Simulation summary

When RbBr2 (space group C2/m) is calculated with HSE06, the highest Γ-point phonon frequency of the simulation cell is 232.5 cm⁻¹. When C2GeSi5 (space group Pmm2) is calculated with PET-OMat-S (machine-learned potential), the highest Γ-point phonon frequency of the simulation cell is 794.2 cm⁻¹. When SrPtGe3 (space group Fmm2) is calculated with PET-MAD-S 1.6 (machine-learned potential), the highest Γ-point phonon frequency of the simulation cell is 221.2 cm⁻¹. We ran PBEsol on copper(I) chromite (space group Cmcm) (pressurized to 6 GPa) and found that its highest Γ-point phonon frequency of the simulation cell is 746.6 cm⁻¹ and its maximum site-projected spin moment is 2.314 Bohr magnetons. In the lab, CuCrO2 (R-3m) shows an ordered moment of 2.8 μB (for Cr, give or take 0.2, the largest moment of an elliptical helix, at 5 K, by neutron diffraction, on a single crystal). When Ag2Au2SeS (space group Pm) is calculated with PET-OMat-S+D3(BJ) (machine-learned potential) (remark: doubtful: it relaxed to a cell whose proportions differ from the given one's by over 8%), the highest Γ-point phonon frequency of the simulation cell is 310.6 cm⁻¹ and the AgAuS–AgAuSe mixing energy (P21/m endmembers as reference) is 5.390 meV per atom. We ran PBEsol on Cs2BaSrF6 (space group Fm-3m) and found that its highest Γ-point phonon frequency of the simulation cell is 435.1 cm⁻¹. We ran HSE06 on ordered Si0.25Ge0.75O2 (space group P1) and found that its highest Γ-point phonon frequency of the simulation cell is 1066 cm⁻¹ and its SiO2–GeO2 mixing energy (I-4 endmembers as reference) is 6.896 meV per atom. We ran MACE-MPA-0 (machine-learned potential) on Bi7Sb (space group R3m) and found that its highest Γ-point phonon frequency of the simulation cell is 121.2 cm⁻¹ and its enthalpy of mixing ΔH_mix with respect to pure R-3m bismuth and R-3m antimony is -0.390 meV per atom. We ran PBEsol on FrCs2ScF6 (space group I4/m) and found that its highest Γ-point phonon frequency of the simulation cell is 482.6 cm⁻¹. When FrIn2Cl3 (space group I4/mmm) is calculated with r2SCAN, the highest Γ-point phonon frequency of the simulation cell is 164.2 cm⁻¹. We ran r2SCAN on ordered MgS0.4Se0.2Te0.4 (space group Cm) and found that its highest Γ-point phonon frequency of the simulation cell is 348.7 cm⁻¹. When TiTaCu4 (space group Immm) is calculated with PET-OMat-S (machine-learned potential), the highest Γ-point phonon frequency of the simulation cell is 294.6 cm⁻¹. We ran MACE-MPA-0 (machine-learned potential) on AgCuBi (space group F-43m) and found that its highest Γ-point phonon frequency of the simulation cell is 136.3 cm⁻¹. We ran r2SCAN on ordered In0.5Ga0.25Al0.25As0.75P0.25 (space group Cm) and found that its highest Γ-point phonon frequency of the simulation cell is 352.3 cm⁻¹ and its In2GaAlAs4–In2GaAlP4 mixing energy (Cm endmembers as reference) is 4.736 meV per atom. When LaNiGe3 (space group I4mm) is calculated with r2SCAN, the highest Γ-point phonon frequency of the simulation cell is 250.7 cm⁻¹. We ran SevenNet-0 (machine-learned potential) on Ca6Sn2NF (space group Fm-3m) and found that its highest Γ-point phonon frequency of the simulation cell is 385.9 cm⁻¹. When ZrTiPdPtSi2 (space group I212121) is calculated with HSE06, the highest Γ-point phonon frequency of the simulation cell is 355.1 cm⁻¹ and the ZrTiPt2Si2–ZrTiPd2Si2 mixing energy (P-4m2 endmembers as reference) is 0.676 meV per atom. We ran PET-OMAD-S (machine-learned potential) on B4As3P (space group Cm) and found that its highest Γ-point phonon frequency of the simulation cell is 729.3 cm⁻¹ and its BAs–BP mixing energy (P63mc endmembers as reference) is 11.64 meV per atom. We ran PBEsol on LiVS3 (space group P1) (remark: doubtful: it relaxed to a cell whose proportions differ from the given one's by over 8%) and found that its highest Γ-point phonon frequency of the simulation cell is 545.1 cm⁻¹. We ran PBEsol on AgZnAlSe3 (space group P1) and found that its highest Γ-point phonon frequency of the simulation cell is 378.4 cm⁻¹. When RbFeSe2 (space group C2/c) (+1.6% biaxial strain in the (010) plane, other dimensions held) is calculated with MACE-MPA-0 (machine-learned potential), the highest Γ-point phonon frequency of the simulation cell is 253.6 cm⁻¹, the elastic strain energy is 1.569 meV per atom and the average in-plane normal stress (+ tensile, − compressive) is 0.524 GPa. We ran LDA on Sr5MgN2Sb2 (space group I4/mmm) and found that its highest Γ-point phonon frequency of the simulation cell is 440.4 cm⁻¹. We ran HSE06 on Mg3CdHg2Se2Te4 (space group P1) and found that its highest Γ-point phonon frequency of the simulation cell is 276.4 cm⁻¹ and its Cd2HgSeTe2–Mg2HgSeTe2 mixing energy (Cm endmembers as reference) is -2.789 meV per atom. We ran PBEsol on In4As3P (space group Cm) and found that its highest Γ-point phonon frequency of the simulation cell is 298.7 cm⁻¹. We ran r2SCAN on K2Na2OSe (space group P4mm) and found that its highest Γ-point phonon frequency of the simulation cell is 287.5 cm⁻¹. We ran PBE0 on K2PbI4 (space group C2/m) and found that its highest Γ-point phonon frequency of the simulation cell is 109.6 cm⁻¹. When Mg2LaY3 (space group P4/mmm) is calculated with PET-OMat-S (machine-learned potential), the highest Γ-point phonon frequency of the simulation cell is 211.4 cm⁻¹ and the MgLa2–MgY2 mixing energy (P4/mmm endmembers as reference) is 4.502 meV per atom. We ran PET-OMat-S (machine-learned potential) on rock-salt yttrium monoselenide and found that its highest Γ-point phonon frequency of the simulation cell is 200.0 cm⁻¹. When ordered BeSe0.75S0.25 (space group I4mm) is calculated with HSE06+D3, the highest Γ-point phonon frequency of the simulation cell is 664.1 cm⁻¹ and the BeSe–BeS mixing energy (P4/nmm endmembers as reference) is 3.254 meV per atom. When Ag3In2GaTe6 (space group C2) is calculated with r2SCAN, the highest Γ-point phonon frequency of the simulation cell is 202.0 cm⁻¹ and the AgGaTe2–AgInTe2 mixing energy (P-4m2 endmembers as reference) is -0.967 meV per atom. We ran PET-MAD-S 1.6 (machine-learned potential) on MgSeS (space group Cm) and found that its highest Γ-point phonon frequency of the simulation cell is 394.4 cm⁻¹ and its MgSe2–MgS2 mixing energy (R-3m endmembers as reference) is 19.30 meV per atom. When Al2Ga2N3P (space group Cm) is calculated with PBEsol, the highest Γ-point phonon frequency of the simulation cell is 620.2 cm⁻¹ and the Ga4N3P–Al4N3P mixing energy (Cm endmembers as reference) is -30.40 meV per atom.